hafnium tantalum carbide (HfTa2C3) (Immm) (+0.75% (001) biaxial strain) was studied in SevenNet-l3i5 (machine-learned potential), where its V/N equals 11.7 Å³/atom.
Within SevenNet-0 (machine-learned potential), niobium phosphide (NbP) (I4_1md) is found to have a compression modulus of 179 GPa. Measurements on it find a bulk modulus of 207 GPa (synchrotron XRD in a diamond anvil cell).
Within PET-OMat-S (machine-learned potential), aluminum tantalum carbide (AlTa2C3) (Cmcm) is found to have a compression modulus of 272 GPa.
Within DFT (PBEsol), Cd2SeTe (P-4m2) (-0.8% (001) biaxial strain) is found to have a V/N of 31.0 Å³/atom.
Within DFT (r2SCAN), Li6O2ClBr (P4/mmm) (+2% (001) biaxial strain) is found to have a unit-cell edge length a of 3.980 Å, a cell parameter along the c axis of 7.707 Å, a mass density of 2.571 g/cm^3, a mean nearest-neighbor separation of 2.114 Å, a shortest Li–X distance (X in the first shell) of 1.893 Å and a longest center-to-vertex distance in the Li coordination polyhedron of 1.990 Å.
Sr3AsCl3 (Pm-3m) was studied in PBE+D3, where its hole effective mass (harmonic mean over directions) equals 0.366 m₀.
InGa2P2As (P3m1) was studied in DFT (PBEsol), where its V/N equals 22.7 Å³/atom.
Within vdW-DF-cx, CoFe (Cmmm) (at 6 GPa) is found to have a calculated bandgap of 0.00 eV. When CoFe (phase not stated) at ambient pressure is measured, the band gap is 0 eV (metallic, no gap).
Within PET-OMat-S+D3(BJ) (machine-learned potential), Zn5SeTe4 (Imm2) (+2.25% (001) biaxial strain) is found to have an energy difference ΔE with respect to the unstrained lattice of 4.765 meV/atom and an average in-plane stress (tensile positive) of 1.258 GPa.
1T-PtSe2 (P-3m1) (uniaxial strain ε = -3% along [1-100]) was studied in PBE+D3(BJ), where its density of states within about 0.2 eV of the Fermi energy equals 0.242 states/eV per atom, its energy difference ΔE with respect to the unstrained lattice equals 7.514 meV/atom and its uniaxial stress (tension positive) equals -3.912 GPa.
Within vdW-DF-cx, NbSbBr (P3m1) (-1% (0001) biaxial strain) is found to have a V/N of 23.5 Å³/atom.
Within DFT (PBE), Hf3ZrCN3 (Amm2) is found to have a density of states within about 0.2 eV of the Fermi energy of 0.281 states/eV per atom.
strontium hafnium tin nitride (Sr2HfSnN4) (C2/m) was studied in DFT (PBEsol) (remark: doubtful), where its electron effective mass m* equals 0.45 m₀.
Within GFN1-xTB (tight binding), Al5NP4 (Imm2) (uniaxial strain ε = -1.6% along [010]) is found to have a V/N of 19.4 Å³/atom.
the Ti-Mo-Co-Al compound TiMoCoAl (Pmmm) (+1.5% (010) biaxial strain) was studied in EAM (force field) (remark: doubtful: it relaxed to a cell whose proportions differ from the given one's by over 8%), where its lowest optical phonon frequency at Γ (imaginary shown as negative) equals 60.35 cm⁻¹.
NiFe (C2/m) (+1.5% biaxial strain in the (100) plane, other dimensions held) was studied in DFT (PBE), where its net magnetic moment μ equals 1.65 μ_B/atom. As measured, unstrained Fe0.5Ni0.5 (alloy, Fm-3m) has a saturation moment per atom of 1.56 μB (single crystal, 300 K, disordered, volume magnetization).